MgGeSe₂ (space group P4/mmm) was studied in GGA-PBEsol, where its stiffness matrix element C44 equals 30.81 GPa, its νH equals 0.230, its polycrystalline longitudinal sound velocity equals 4.958 km/s, its transverse wave speed cT in a polycrystalline solid equals 2.935 km/s and its θD^el equals 351.3 K.

Within LDA+U, TmCsTe₂ (space group R-3m) is found to have a net magnetization of 0.34 μB/atom.

Within PBEsol+DMFT, MnTiF₆ (manganese fluorotitanate) (space group Fm-3m) ((111) in-plane biaxial strain of -1.5%) is found to have a calculated band gap of 4.53 eV.

Within HSE12s, Ca₈Te₃SeF₈ (space group C2/m) is found to have a calculated band gap of 2.46 eV.

Hf3ZrO8 (space group P-4m2) was studied in HSE06@PBE, where its calculated band gap equals 6.39 eV.

Within r²SCAN+rVV10, Cu₃Ni₃Cd₂ (space group Pmmm) is found to have an average volume per atom of 12.8 A^3/atom.

Lu₄FeZn₃ (space group P4/mmm) (using the Sc₄FeZn₃ cell parameters) was studied in HSEsol, where its calculated band gap equals 0.00 eV.

La₂AgAuO₄ (space group P-1) (+2% uniaxial strain parallel to [010]) was studied in r²SCAN, where its calculated smallest direct gap equals 2.147 eV.

HfCuCd (space group P-62m) was studied in r²SCAN, where its ρ equals 11.16 g/cm³, its ⟨dNN⟩ equals 2.682 Å, its lattice parameter a equals 7.184 Å, its c equals 3.538 Å and its mean Cd-site bond distance (CN = 12) equals 2.957 Å.

Within rVV10, C30H36Br2N2O4 (space group P-1) (at 1 GPa) (remark: doubtful: the cell isn't fully relaxed) is found to have an average volume per atom of 8.6 A^3/atom. In experiments on C30H36Br2N2O4 (P-1) at ambient pressure, the volume is 9.52 Å³/atom (153 K, diffraction).

Within rVV10, C10F22 (space group P-1) is found to have a ρ of 2.521 g/cm³, a ⟨dNN⟩ of 1.362 Å, a c of 14.47 Å and an average first-shell bond length around the F site of 1.362 Å.

ordered Hg₀.₂₅Cd₀.₇₅S₀.₇₅Te₀.₂₅ (space group P3m1) was studied in TASK, where its mh* (harmonic average over directions) equals 0.346 m_e.